Simulation summary

We ran r²SCAN on ScSi₄TiZr₄ (P4/m) and found that its intrinsic resistivity at 300 K is 84.0 uOhm cm.
We ran r²SCAN on Pd₃RhSc₄ (P4/mmm) and found that its intrinsic resistivity at 300 K is 11.8 uOhm cm.
When Hf₂PtZr (P4/mmm) is calculated with r²SCAN (remark: doubtful), the intrinsic resistivity at 300 K is 42.7 uOhm cm.
We ran GGA-PBEsol on WV3C4 (P-6m2) (on the lattice of WMo3C4) (remark: doubtful) and found that its intrinsic resistivity at 300 K is 83.8 uOhm cm.
When C₄HfTa₃ (Pmmm) (lattice parameters set to Ta₃TiC₄ values) is calculated with GGA-PBEsol, the intrinsic resistivity at 300 K is 14.2 uOhm cm.
When InZr₇ (Fm3̄m) is calculated with GGA-PBEsol (remark: doubtful), the intrinsic resistivity at 300 K is 89.3 uOhm cm.
We ran GGA-PBEsol on La2Ni3Ge (P-6m2) and found that its intrinsic resistivity at 300 K is 38.4 uOhm cm.
When Rh₃Sc₂Ti (P4/mmm) is calculated with GGA-PBEsol, the intrinsic resistivity at 300 K is 24.7 uOhm cm.
We ran r²SCAN on Hf₆N₂O (P3̄1m) and found that its intrinsic resistivity at 300 K is 44.4 uOhm cm.
We ran GGA-PBEsol on C₄InScZr₂ (Cmmm) and found that its intrinsic resistivity at 300 K is 33.3 uOhm cm.
We ran GGA-PBEsol on CV₂Zr (Cmcm) and found that its intrinsic resistivity at 300 K is 34.0 uOhm cm.
Measurements on B2Co2La (I4/mmm) find a resistivity of 70 μΩ cm (polycrystal, 300 K, DC four-probe). We ran GGA-PBEsol on B₂Co₂La (I4/mmm) and found that its intrinsic resistivity at 300 K is 20.6 uOhm cm.
When Al₃AuIn₂Sc₃ (P6̄2m) is calculated with GGA-PBEsol, the intrinsic resistivity at 300 K is 40.7 uOhm cm.
We ran GGA-PBEsol on GaSiTi₄ (I422) and found that its intrinsic resistivity at 300 K is 38.9 uOhm cm.
We ran GGA-PBEsol on IrRu (P3m1) and found that its intrinsic resistivity at 300 K is 7.7 uOhm cm.
We ran r²SCAN on W2RuCu (Cmmm) (on the lattice of W2RuPt) and found that its intrinsic resistivity at 300 K is 19.7 uOhm cm.